Q: What does TASK give for MgSc2S4 (space group Fd-3m)?
A: The calculated excess of the least direct gap over the band gap in TASK is 0.00 eV.

Q: What does HSE06 give for tetragonal NaCaBN2 (space group I-4m2)?
A: The calculated band gap is 2.98 eV.

Task: estimate the r2SCAN result for ScMnRh2 (space group P4/mmm).
Answer: volume 15.2 Å³ per atom

Q: What does r2SCAN give for the (001) surface of monoclinic Ba5Ru2O9(O2) (space group C2/c)?
A: The surface energy is 0.71 J/m².

Task: estimate the the RPA on formation and cohesion (on r2SCAN's orbitals) result for ScIn7 (space group P4/mmm) (remark: from fcc In).
Answer: formation energy by the RPA -0.118 eV per atom

Task: estimate the r2SCAN result for the (0001) surface of rhombohedral Zr5Ga2C3 (zirconium gallium carbide) (space group R-3m).
Answer: surface energy 2.00 J/m²

Task: estimate the r2SCAN result for ZnCr2Se4 (space group Fd-3m).
Answer: shear modulus 38 GPa and Young's modulus 97 GPa

Experiment gives Mn2AlB2 (Cmmm) a volume of 9.35 Å³/atom (diffraction).
Task: estimate the r2SCAN result for manganese aluminum boride MAB phase (spin polarization neglected).
Answer: volume 8.8 Å³ per atom

Task: estimate the r2SCAN result for trigonal intermetallic TaMn3 (space group P3m1).
Answer: magnetic moment 0.00 μB per atom

Task: estimate the HSE06 result for tetragonal Ba2CuSeO6 (space group I4/mmm).
Answer: calculated least direct gap 2.11 eV, density 6.70 g/cm³ and energy above competing phases 152 meV/atom

Q: What does derived from DFT (r2SCAN) give for Ag2CdSiTe3Se (space group P1)?
A: The band gap of the r2SCAN run from which G0W0 starts is 1.10 eV.

Experiment gives GaAs (phase not stated) a band gap of 1.42 eV (approximate, undoped).
Q: What does r2SCAN+rVV10 give for 2H-gallium(III) arsenide?
A: The calculated band gap is 1.04 eV.

Task: estimate the HSE06 result for orthorhombic potassium hypochromate (space group Fmm2).
Answer: Young's modulus in HSE06 40 GPa, shear modulus in HSE06 16 GPa and bulk modulus 30.8 GPa

Task: estimate the r2SCAN result for the (01-12) surface of trigonal K4Zr5O12 (potassium zirconium oxide) (space group P-3m1).
Answer: surface energy 1.10 J/m²

Task: estimate the r2SCAN result for rock-salt manganese mononitride (space group Fm-3m).
Answer: shear modulus 131 GPa and Young's modulus 323 GPa

Q: What does r2SCAN give for trigonal intermetallic TiMnFe4 (space group P-3m1)?
A: The largest atomic moment is 3.15 μB, the magnetisation is 1.79 T, the size of the spin polarisation at Fermi level is 55 % and the lead of parallel spins over the best other order is 97 meV per magnetic atom.